GW (G0W0@LDA) run on 2H-aluminum nitride, uniaxial [11-20] strain of +2.4%, laterally clamped finished: calculated min. direct gap = 5.532 eV [experiment: unstrained AlN (wurtzite, P63mc): band gap = 6.2 eV (298 K)]
DFT-LDA run on Cd3TeS2 (#36), uniaxial [100] strain of +3.6%, laterally clamped finished: calculated min. direct gap = 0.685 eV
DFT (r2SCAN) run on In2AlGaS6 (#1) finished: calculated min. direct gap = 1.993 eV
DFT (PBEsol) run on zinc metastannate (ZnSnO3) (#12), under 3 GPa finished: calculated min. direct gap = 0.646 eV [experiment: ZnSnO3 (R-3) at ambient pressure: band gap = 3.7 eV (powder, optical absorption)]
hybrid DFT (HSE06) run on Zn5S3SeTe (#44), -1% (001) biaxial strain finished: calculated min. direct gap = 2.166 eV
DFT-LDA run on HfSnO4 (#115), lattice parameters set to HfTiO4 values finished: calculated min. direct gap = 2.603 eV
hybrid DFT (HSE06) run on Ruddlesden–Popper Ba3Sn2O7 finished: calculated min. direct gap = 3.496 eV
HSE06@PBE run on ordered In0.75Ga0.25P (#215), +2.4% (111) biaxial strain finished: calculated min. direct gap = 0.918 eV [experiment: In0.75Ga0.25P (P63mc): band gap = 1.6 eV (nanostructure, 10 K, photoluminescence assigned to band-to-band emission)]
GW (G0W0@PBEsol) run on ferroelectric LiNbO3 (R3c), -3% uniaxial strain along [1-100] finished: calculated min. direct gap = 5.169 eV [experiment: unstrained LiNbO3 (R3c): smallest direct gap = 3.9 eV (single crystal, 298 K, direct transition)]
PBE0@PBE run on orthorhombic-I HfO2 (Pbca) finished: calculated min. direct gap = 6.583 eV [experiment: HfO2 (phase not stated): smallest direct gap = 5.9 eV]
HSE06@PBE run on Li2SnCl6 (#225) finished: calculated min. direct gap = 3.543 eV
HSE06@PBE run on Cs5LiSe3 (P-62m), at 2 GPa finished: calculated min. direct gap = 2.292 eV
hybrid DFT (HSE06) run on thortveitite (scandium disilicate) (#12) finished: calculated min. direct gap = 6.629 eV
HSE06@PBE run on SnSi2O6 (C2), -1% uniaxial strain along [001] finished: calculated min. direct gap = 5.443 eV
DFT (PBE) run on Hf3Si3N8 (#6) finished: calculated min. direct gap = 2.111 eV
DFT (PBEsol) run on Hf2ZrTiO8 (#8), under 2 GPa finished: calculated min. direct gap = 3.174 eV
HSE06@PBE run on Mg3SSe2 (#156) finished: calculated min. direct gap = 3.612 eV
DFT-LDA run on Pb5SeTe4 (R-3m) finished: calculated min. direct gap = 0.455 eV
GW (G0W0@PBE) run on Ge4SSe2Te (#6), +1.5% axial strain in the [100] direction finished: calculated min. direct gap = 1.193 eV
HSE06@PBE run on GeSi5N8 (Pm), +0.75% biaxial strain in the (001) plane finished: calculated min. direct gap = 5.530 eV
DFT (PBE) run on ordered Al0.5Ga0.5N (#123), +1% axial strain in the [110] direction finished: calculated min. direct gap = 2.151 eV
HSE06@PBE run on In3Al3PAs5 (Cm), -4.5% uniaxial strain along [001] finished: calculated min. direct gap = 1.312 eV
HSE03 run on bismuth scandate (BiScO3) (#161), under 5 GPa finished: calculated min. direct gap = 3.986 eV
HSE06@PBE run on AlBN2 (R3m), +1% uniaxial strain along [0001], other dimensions held finished: calculated min. direct gap = 5.329 eV